HfWSi2C4 (space group P3m1, #156), (11-20) surface, 4.8 Å thick / PBEsol / density of states within about 0.2 eV of the Fermi level: 0.297 states/eV per atom
RhCo (space group P4/mmm), (110) surface, 9.2 Å film / LDA / density of states within about 0.2 eV of the Fermi level: 1.997 states/eV per atom / spin polarisation near the Fermi level: -25.46 % / largest spin moment on one atom: 1.734 μB
L12 Pd3Ag, (111) surface, 4.5 Å thick / PBEsol+DMFT / largest lasting moment of a d shell in the paramagnet: 0.101 μB / largest instantaneous moment of a d shell: 0.649 μB / mass enhancement of the quasiparticles: 1.234
ZrRh3B (space group Pm-3m) / r2SCAN / lattice constant a: 4.110 Å; vs experiment: a = 4.094 Å (polycrystal)
YbAu2 (space group I4/mmm), (110) surface, 7.8 Å film / SG4 (remark: doubtful: it includes the strain energy of another functional's geometry) / surface energy: 0.76 J/m²
YHBrI (space group P63mc), Cl substituting for Br, 1 in 8 / GW (G0W0 from r²SCAN) / calculated widest gap near the Fermi level: 4.875 eV / calculated gap between filled and empty levels: 4.875 eV
PuAs (space group Fm-3m) / PBEsol / volume: 23.7 Å³ per atom
Rb2NiH4, (100) film, about 9 Å thick (on the ordered crystal's own axes) / HSE06 / ionization energy: 4.47 eV
ZnIn2SnSb4 (space group I-42m, #121) / PBEsol (remark: without LO-TO splitting) / highest zone-center phonon: 190 cm⁻¹
Na2ZnGeO4 (space group Pc, #7), neutral zinc-on-sodium antisite defect (Zn(Na)) (site 1 of 2), 32-site supercell, all Δμ = 0 relative to the elemental phases / HSE06 (remark: doubtful: it includes the strain energy of another functional's geometry) / formation energy: 2.60 eV
KSn2S4 (space group Cm, #8) / HSE06 / volume: 30.2 Å³ per atom
LiSrAs (space group Pnma, #62), (010) surface, 11.2 Å thick / PBEsol+D3 (remark: doubtful: it includes the strain energy of another functional's geometry) / surface energy: 1.04 J/m²